Calculated properties

Task: estimate the r2SCAN+rVV10 result for SnPb3Te4 (space group Pm-3m) (remark: doubtful: the gap is so narrow that the bands may be inverted).
Answer: electron effective mass m* 0.09 mₑ

Task: estimate the PBE+D3(BJ) result for the (101) surface of Bi2O2Te (space group I4/mmm) (7.6 Å film).
Answer: EA 3.32 eV

Q: What does LDA give for K4SeS (space group P4/mmm)?
A: The atomic volume is 32.9 Å³/atom.

Task: estimate the r²SCAN result for a sheet of CdH2O2 (space group P-3m1) (3 layers).
Answer: calculated energy band gap 2.46 eV
When CdH2O2 (P-3m1) is measured, the band gap is 4.45 eV (nanostructure, 40 nm, optical absorption).

Task: estimate the PBE result for the (11-20) surface of Ga2AlN3 (space group P3m1) (9.5 Å film).
Answer: E_surf 1.87 J m-2

Q: What does r²SCAN give for the Sb_Pb defect (site 2 of 2) in Pb2Ge5Si5 (space group P3m1) (1 in 6)?
A: The electronic density of states near the Fermi level (within about 0.4 eV) is 0.141 states/eV per atom.

Task: estimate the PBE+D3 result for Si3GeAs4O2 (space group P1).
Answer: atomic volume 20.4 Å³/atom

Task: estimate the PBEsol result for the Ti_Nb defect in NbMo2Al (space group Ama2) (12.5% Ti).
Answer: electronic density of states near the Fermi level (within about 0.4 eV) 0.673 states/eV per atom

Q: What does PBE give for a (11-20)-oriented surface of MgSnBi2 (space group R3m) (4.8 Å film)?
A: The ionization potential is 4.64 eV.

Task: estimate the PBE result for a (010)-oriented surface of Sc2GaN3 (space group Immm) (6.8 Å film).
Answer: mean nearest-neighbour (NN) spacing 2.186 Å, film thickness t from the outermost nuclear positions 4.476 Å and shortest interatomic contact 2.133 Å

Task: estimate the PW91 result for a (010)-oriented surface of AuCuSn2 (space group Imm2) (5.3 Å film).
Answer: work function 4.19 eV

Q: What does rev-vdW-DF2 give for TaWS4 (space group Cm)?
A: The formation energy is -1.17 eV/atom.

Q: What does PBE give for tetragonal tungsten silicide?
A: The unit cell dimension a is 3.228 Å, the unit-cell parameter c is 7.864 Å, the calculated density is 9.729 g/cm³, the mean nearest-neighbour (NN) spacing is 2.611 Å and the shortest interatomic contact is 2.603 Å.
Measurements on WSi2 (I4/mmm) find a = 3.21 Å (MoSi2 type) and a density of 9.88 g/cm³ (tetragonal MoSi2 type).

Task: estimate the PBE result for the (110) surface of HfZrC2 (space group P4/mmm) (4.6 Å film) (remark: doubtful: it includes the strain energy of another functional's geometry).
Answer: E_surf 1.74 J m-2

Q: What does HSEsol give for a two-dimensional structure of WMoTe2S2?
A: The ionization potential is 5.37 eV.

Task: estimate the PBE+D3(BJ) result for HfTaTe4 (space group P-3m1).
Answer: electronic density of states near the Fermi level (within about 0.4 eV) 0.454 states/eV per atom